At the r2SCAN level, the Sr₂ScBiO₆(11-20) surface (R-3, #148) (8.7 Å thick film) shows a theoretical energy gap of 1.51 eV.
According to HSE06, the (110) surface of Ta5Nb4Pd (P4/mmm) (9.3 Å film) (remark: doubtful: it includes the strain energy of another functional's geometry) has a surface energy γ of 2.38 J m-2.
According to HSE06, a Rh dopant on an Ir site (Rh_{Ir}) (next to 10 Ir and 2 Ti) in TiIr₇ (Fm-3m, #225) (1-in-28 replacement) has an electronic density of states near the Fermi level (within about 0.4 eV) of 0.527 states/eV per atom.
At the r2SCAN level, La₃Pt₂Cu₄ (C2/m, #12) shows a formation energy of -0.63 eV atom⁻¹.
According to HSE06, a neutral Ir monovacancy (V_{Ir}) (site 3 of 3) in ordered LaIr₂As₀.₅P₁.₅ (P-4m2, #115) (supercell size: 30 atoms, reference: pure elements) (remark: doubtful: it includes the strain energy of another functional's geometry) has a defect formation enthalpy ΔH_f of 1.74 eV.
At the HSE06 level, a neutral Ca vacancy in Ca2Au3Zn4Sn (P-4m2) (30-atom cell) shows an electronic density of states near the Fermi level (within about 0.4 eV) of 0.331 states/eV per atom.
According to r2SCAN, Ni₃CdO₇ (R-3, #148) has a V/N of 11.3 Å3/atom.
At the LDA level, an As dopant on a Se site (As_{Se}) (site 1 of 4) in In₃Se₂S (P3m1, #156) (1-in-12 replacement) (remark: doubtful) shows a total magnetic moment per cell of 0.231 μB and a highest spin magnetic moment among all atomic sites of 0.065 μB.
According to r2SCAN+rVV10, the (010) surface of Cd3ZnSe3Te (Cm) (10.7 Å film) has a conduction band minimum below the vacuum level of 4.07 eV.
According to LDA, the NaHgSe(0 1 0) surface (C2/m, #12) (8.0 Å thick film) has a conduction band minimum below the vacuum level of 3.50 eV.
According to PET-OMat-S (machine-learned potential), a Bi dopant on a Nb site (Bi_{Nb}) in Li₃LaNb₄O₁₂ (Im-3, #204) (1-in-8 replacement) has a substitution energy of 4.11 eV.
According to r2SCAN+D3(BJ)-ATM, a Mg dopant on an Al site (Mg_{Al}) (next to 4 P) in ordered In₀.₂₅Al₀.₇₅P₀.₇₅Sb₀.₂₅ (R3m, #160) (1-in-12 replacement) (remark: doubtful: the moment doesn't fit the electron count, so bands are partly filled on this k-mesh) has a total magnetic moment per cell of 0.556 μB and a highest spin magnetic moment among all atomic sites of 0.067 μB.
At the PBEsol level, the MgInSnBi(1 1 0) surface (P4mm, #99) (14.6 Å thick film) shows a work function of 3.99 eV.
According to PBEsol, the ordered Ta₀.₆Nb₀.₄C(0 1 0) surface (Immm, #71) (4.4 Å thick film) has a work function of 3.40 eV.
According to HSE06, Ta₂SbO₇F (Cmmm, #65) has a formation energy of -2.54 eV atom⁻¹.
According to SevenNet-0 (machine-learned potential), a Be dopant on a Zn site (Be_{Zn}) in ZnO (zinc oxide) (1-in-18 replacement) has a substitution energy of -2.11 eV.
At the HSE06 level, Ga substituting for Au in ZrAuGe2 (C2/m) (1 in 8) shows an electronic density of states near the Fermi level (within about 0.4 eV) of 0.323 states/eV per atom.
According to rVV10, a Zn dopant on a Ga site (Zn_{Ga}) in D03 Fe₃Ga (1-in-8 replacement) (remark: doubtful: it includes the strain energy of another functional's geometry) has a substitution energy of 0.63 eV.
Experimentally, V2O3 (R-3c) has a volume of 9.91 Å³/atom (diffraction). According to MACE-MPA-0 (machine-learned potential), corundum-type vanadium(III) oxide (R-3c, #167) has a V/N of 10.7 Å3/atom.
At the HISS level, a neutral Zr monovacancy (V_{Zr}) in Hf₂ZrS₄Te₂ (P3m1, #156) (36-site supercell) shows an electronic density of states near the Fermi level (within about 0.4 eV) of 0.092 states/eV per atom.
According to HSE06, a thin film exposing the (11-20) face of ordered Cs₀.₈K₀.₂H (film thickness ~9 Å, plane indexed on the ordered lattice, Tl replacing the outermost Cs atoms) has a theoretical energy gap of 2.47 eV.
At the WC level, the Hf₃P(0 1 0) surface (Cmcm, #63) (15.4 Å thick film) shows an electronic density of states near the Fermi level (within about 0.2 eV) of 0.917 states/eV per atom.
According to PBEsol, Co₃Pt₂Ni₄ (C2/m, #12) has a minimum nearest-neighbour distance of 2.435 Å.
At the MGGAC level, a neutral Te-on-Zn antisite (next to 2 Se and 2 Te) in Zn4SSeTe2 (Pmm2) (32-atom cell) shows a total magnetic moment per cell of 1.988 μB and a highest spin magnetic moment among all atomic sites of 0.614 μB.
At the PBEsol+DMFT level, a Ti dopant on a Sn site (Ti_{Sn}) in chalcopyrite-type zinc tin phosphide (1-in-10 replacement) shows a largest long-lived d-shell local moment in the paramagnetic state of 0.036 μB and a max. instantaneous d moment of 1.440 μB.
According to r2SCAN, a Sn dopant on a Ge site (Sn_{Ge}) in ScGe (scandium monogermanide) (C2/c, #15) (1-in-14 replacement) has a unit-cell parameter a of 4.029 Å, a b lattice parameter of 10.15 Å, a c-axis lattice parameter of 3.795 Å, a doped-site bond distance d_avg, averaged over the 9 nearest neighbours of 2.896 Å and a ΔV/V (per-atom volumes) of 1.778 %.
According to MACE-MPA-0 (machine-learned potential), the ZrInSn₂(1 1 0) surface (P4/mmm, #123) (5.5 Å thick film) has a surface energy γ of 0.66 J m-2.
At the HSE06 level, Zn₂WO₄ (C2/c, #15) shows a theoretical energy gap of 2.08 eV.
According to PBEsol, ordered Zr₀.₂₅Ti₀.₇₅O₂ (Cm, #8) has a mixing energy relative to TiO₂ and ZrO₂ in the C2/m structure of 15.19 meV atom⁻¹.
According to HSE06+D3, an atomically thin sheet of InSbSTe₂ (Pm, #6) (1 monolayer) has a theoretical energy gap of 0.98 eV.
At the MACE-MPA-0 (machine-learned potential) level, Zr₂MoGe₂ (P4/mbm, #127) shows a formation energy of -0.67 eV atom⁻¹.
At the PBEsol+D3(BJ) level, Bi₂Sb₄Se₉ (P-1, #2) (remark: doubtful: it includes the strain energy of another functional's geometry) shows a mixing energy relative to Bi₂Se₃ and Sb₂Se₃ in the R-3m structure of 3.189 meV atom⁻¹.